DFT (r2SCAN) predicts that CoTi2B6 (Pmma) has a bulk modulus K of 259 GPa.

DFT (r2SCAN) predicts that Pd7CoSi4 (P-62m) has a bulk modulus K of 182 GPa.

DFT (r2SCAN) gives Zr4C3N (R-3m) a bulk modulus K of 237 GPa.

DFT (r2SCAN) gives Fe3Ac2Si4 (Cmcm) a bulk modulus K of 83 GPa.

DFT (r2SCAN) predicts that La4As3 (I-43d) has a bulk modulus K of 65 GPa.

DFT-PBEsol gives AlCr2Ti2C3 MAX phase a bulk modulus K of 202 GPa.

r2SCAN+rVV10 gives Li5AsO (C2/m) a bulk modulus K of 46 GPa.

DFT (r2SCAN) gives Ti4Fe3CoSb4 (P-43m) a bulk modulus K of 112 GPa.

r2SCAN+rVV10 predicts that barium monoselenide (Immm) has a bulk modulus K of 41 GPa. Experimentally, BaSe (NaCl type, Fm-3m) has a bulk modulus of 36 GPa (mean cation polyhedral modulus, equals crystal's by symmetry).

DFT (r2SCAN) gives V3Tc2C3 (I4/mmm) a bulk modulus K of 305 GPa.

DFT (r2SCAN) predicts that HgLiNaO2 (P4/nmm) has a bulk modulus K of 52 GPa.

DFT (r2SCAN) gives SnFe9 (P4/mmm) a bulk modulus K of 137 GPa.

DFT (r2SCAN) gives AlPO4 (Fd-3m) a bulk modulus K of 246 GPa. When AlPO4 (α-quartz type, P3121) is measured, the bulk modulus is 29.3 GPa (298 K, adiabatic, Hill average from single-crystal constants, ultrasonic pulse).

DFT (r2SCAN) gives Ni2Fe3N (C2/m) a bulk modulus K of 186 GPa.

DFT (r2SCAN) gives Zn4Pd3Co (I4/mmm) a bulk modulus K of 152 GPa.

DFT (r2SCAN) predicts that manganese monophosphide (P63/mmc) has a bulk modulus K of 90 GPa. Measurements on MnP (MnP-type orthorhombic, Pnma) find a bulk modulus of 116 GPa (high-pressure diffraction).

DFT (r2SCAN) gives CoFe4SiB2 (I4/mcm) a bulk modulus K of 208 GPa.

r2SCAN+rVV10 predicts that BeB10CAs2 (Cm) has a bulk modulus K of 184 GPa.

DFT (r2SCAN) gives Sc2YO4 (Pm) a bulk modulus K of 166 GPa.

DFT (r2SCAN) gives AlAu3O4 (Cmmm) a bulk modulus K of 165 GPa.

r2SCAN+rVV10 gives ordered ZnSe0.5S0.5 (Pca21) a bulk modulus K of 74 GPa.

DFT (r2SCAN) predicts that AlSbF8 (C2/m) has a bulk modulus K of 42 GPa.

DFT (r2SCAN) predicts that Ti3B5C (P-62m) has a bulk modulus K of 268 GPa.

DFT (r2SCAN) predicts that ZnFe3 (Fm-3m) has a bulk modulus K of 162 GPa.

DFT (r2SCAN) predicts that VMg5O6 (R-3m) has a bulk modulus K of 168 GPa.

DFT (r2SCAN) gives Ru3Tc (Pmma) a bulk modulus K of 337 GPa.

DFT (r2SCAN) predicts that Mo6TiSe6S2 (R-3) has a bulk modulus K of 73 GPa.

r2SCAN+rVV10 predicts that Mn(SH)Br (Pmn21) has a bulk modulus K of 44 GPa.

DFT (r2SCAN) predicts that GeNbO4 (I41md) has a bulk modulus K of 235 GPa.

DFT (r2SCAN) gives CrMg2O4 (Pbcm) a bulk modulus K of 145 GPa.

r2SCAN+rVV10 gives PdNaCsTe2 (Cmc21) a bulk modulus K of 20 GPa.

DFT (r2SCAN) gives BaSr6Ta4V2O21 (C2) a bulk modulus K of 134 GPa.